First-principles data

AlGaIn₂O₆ in No. 146 / DFT-r2SCAN / atomic volume: 10.8 Å³ per atom
F₃In in No. 167 / PET-OMAD-S (machine-learned potential) / atomic volume: 15.3 Å³ per atom [experiment: volume = 15.19 Å³/atom (diffraction)]
CdHg₂Te₄Zn in No. 111, +2% uniaxial strain along [001] / Stillinger-Weber (force field) / atomic volume: 32.5 Å³ per atom
MnTe in No. 225 / SevenNet-0 (machine-learned potential) (remark: not the ground state) / atomic volume: 23.9 Å³ per atom [experiment: MnTe (P63/mmc): volume = 25.08 Å³/atom (diffraction)]
NiPS3 in C2/m, +1.5% biaxial strain in the (001) plane / rVV10 / atomic volume: 19.3 Å³ per atom
Mo2Re2S5Se3 in Pm / PBE+D3(BJ) / atomic volume: 17.9 Å³ per atom
In₂NP in No. 166 / DFT-PBEsol / atomic volume: 16.4 Å³ per atom
VZrCN in R3m / DFT-PBE / atomic volume: 10.7 Å³ per atom
GeSiTi₂ in No. 12 / DFT-r2SCAN / atomic volume: 15.3 Å³ per atom
Ge₂SSe in No. 31 / r2SCAN+rVV10 / atomic volume: 22.5 Å³ per atom
CNZr₂ in No. 12, +1.2% biaxial strain in the (001) plane / DFT-PBE / atomic volume: 12.8 Å³ per atom
antiperovskite Co₃GaN / RPBE / atomic volume: 11.0 Å³ per atom
F₄InNa in No. 166 / DFT-PBE / atomic volume: 13.6 Å³ per atom
AlGa₃N₄ in No. 6, -3% biaxial strain in the (001) plane / DFT-PBEsol / atomic volume: 10.7 Å³ per atom
Al₅CuPt₂ in No. 6, +1.5% biaxial strain in the (010) plane / DFT-PBEsol / atomic volume: 14.6 Å³ per atom
Mg2SbTe2 in P63/mmc / DFT (LDA) / atomic volume: 27.4 Å³ per atom
Pb₂SSe in No. 123, +3% uniaxial strain along [001] / TPSS / atomic volume: 28.8 Å³ per atom
AsIn₂P in No. 115, at 1 GPa / DFT-PBE / atomic volume: 27.5 Å³ per atom
hexagonal CdTe / DFT-PBE / atomic volume: 35.9 Å³ per atom [experiment: CdTe (F-43m): volume = 34.01 Å³/atom (diffraction)]
cubic SeZn / PBE+D3 / atomic volume: 22.6 Å³ per atom [experiment: volume = 22.76 Å³/atom (diffraction)]
Ni₂Pt in No. 71 / DFT-PBEsol / atomic volume: 12.1 Å³ per atom
Mo₂N₅W₃ in No. 8 / DFT-PBEsol / atomic volume: 10.0 Å³ per atom
Fe₂PdPt in No. 47 / RPBE / atomic volume: 14.4 Å³ per atom
Pb₂S₆SnTi in No. 25 / DFT-PBE / atomic volume: 26.6 Å³ per atom